Calculated properties

1. HfZrSe4 (I-4m2), neutral Hf vacancy, 30-atom cell, from the pure elements: PET-OMat-S (machine-learned potential) formation energy 5.9 eV
2. VGeSi (F222), (110) facet, 4.1 Å thick: r²SCAN density of states within about 0.2 eV of the Fermi energy 0.601 states/eV per atom
3. TiHf3O8 (Immm), (001) facet, 10.0 Å thick: GGA-PBEsol ionization potential 7.1 eV
4. SnTi4GeO12 (C222): SevenNet-l3i5 (machine-learned potential) formation energy per atom -2.5 eV per atom
5. AlInPAs (Pmm2), Hg on the Al site, substituted fraction x = 1/8: r²SCAN (remark: doubtful) substitution energy E_sub 2.3 eV
6. GaIn3PAs2Sb (Pm): MACE-MPA-0 (machine-learned potential) G_H 22.49 GPa, E_Hill 59.09 GPa, maximum phonon frequency at Γ (simulation cell) 298.4 1/cm, formation energy referenced to the Pm phases of Ga4PAs2Sb and In4PAs2Sb -6.636 meV per atom, ν_VRH 0.314, estimated Vickers hardness (empirical correlation) 3.396 GPa
7. Sc2GeHfO7 (Cm), (010) facet, 13.2 Å thick: BLYP theoretical VBM–CBM gap 3.8 eV
8. CSi4 (C2/m), P substituting for Si (site 1 of 4), 4.17% P: GGA-PBE density of states within about 0.4 eV of the Fermi energy 0.317 states/eV per atom
9. SrMgO2 (Pnma), (001) surface, 5.7 Å film: rigid-ion Morse (force field) γ_surf 1.1 J/m^2
10. Ga2TeSe (Cm): PBE+D3(BJ) electron band mass 0.19 m_0
11. Hf2Ti3C2N3 (I4/mmm): MACE-MPA-0 (machine-learned potential) bulk modulus K 275 GPa
12. In2GaAl2Sb5 (R3m): GGA-PBE lowest optical phonon frequency at Γ (imaginary shown as negative) 27.32 1/cm
13. rutile hafnia, (001) facet, 4.8 Å thick: GGA-PBEsol mean nearest-neighbor separation 1.996 Å, slab thickness d between the centres of the outermost atoms 3.088 Å, shortest interatomic distance d_min 1.977 Å
14. WC-type tungsten mononitride, (11-20) facet, 5.7 Å thick: GGA-PBE mean nearest-neighbor separation 2.110 Å, slab thickness d between the centres of the outermost atoms 4.142 Å, shortest interatomic distance d_min 2.090 Å
15. MoSnSSe3 (Cm): LDA (remark: doubtful: it includes the strain energy of another functional's geometry) formation energy per atom -0.3 eV per atom
16. hausmannite (trimanganese tetraoxide), N on the O site, substituted fraction x = 1/16: GGA-PBE (remark: not the ground state; doubtful: the moment doesn't fit the electron count, so bands are partly filled on this k-mesh) net magnetic moment of the simulation cell (spin only) 50.81 Bohr magnetons, maximum spin magnetic moment on a single atom 3.855 Bohr magnetons
17. chalcopyrite silver indium selenide, (110) facet, 4.4 Å thick: GGA-PBE mean nearest-neighbor separation 2.558 Å, slab thickness d between the centres of the outermost atoms 3.199 Å, shortest interatomic distance d_min 2.548 Å
18. BiAsSeTe2 (R3m), sheet, 1 layer: PBE+D3(BJ) ionization potential 5.1 eV
19. In2AlGaO6 (Cm): HSE06@PBE theoretical VBM–CBM gap 3.8 eV
20. NbTi2N3 (I4/mmm): GGA-PBE cell volume per atom 10 A^3/atom
21. Al3PAs2 (I-4m2), (100) facet, 10.0 Å thick: GGA-PBE theoretical VBM–CBM gap 0.8 eV
22. potassium trisulfide (K2S3) (Cmc2_1): PET-MAD-S 1.6 (machine-learned potential) cell volume per atom 27 A^3/atom [observed: volume 27.08 Å³/atom (diffraction)]
23. AuIn2 (P4/nmm), (100) surface, 5.3 Å film: GGA-PBEsol (remark: doubtful: it includes the strain energy of another functional's geometry) γ_surf 0.8 J/m^2
24. B2 ZnAu (Pm-3m), Al on the Zn site, substituted fraction x = 1/16: GGA-PBE density of states within about 0.4 eV of the Fermi energy 0.240 states/eV per atom
25. IrRu2 (C2/m), (001) facet, 12.5 Å thick: GGA-PBE mean nearest-neighbor separation 2.620 Å, slab thickness d between the centres of the outermost atoms 10.57 Å, shortest interatomic distance d_min 2.595 Å
26. 4H-Ag (P63/mmc), (0001) surface, 16.3 Å film: GGA-PBE theoretical VBM–CBM gap 0.0 eV [observed: bulk Ag (phase not stated): band gap 0 eV (a metal, no gap)]
27. SnIn3Au2 (R3m): GGA-PBEsol density of states within about 0.4 eV of the Fermi energy 0.356 states/eV per atom
28. Ga3Se2S (Cm): LDA hole effective mass (harmonic mean over directions) 0.213 m_0
29. AlAgSeTe (I2_12_12_1), neutral Al on the Te site, vs. pure elements, 32 atoms/cell: SevenNet-0 (machine-learned potential) formation energy 2.1 eV
30. MgZnCl4 (C2/m), sheet, 1 layer: PBE+D3(BJ) formation energy per atom -1.6 eV per atom
31. Hf6CN5 (C2/m): PET-OMat-S (machine-learned potential) (remark: without LO-TO splitting) top zone-centre optical mode 617 1/cm
32. Ta3Ge5Si (C2), Nb substituting for Ta (next to 7 Ge and 3 Si), 1 in 9: GGA-PBEsol density of states within about 0.4 eV of the Fermi energy 0.323 states/eV per atom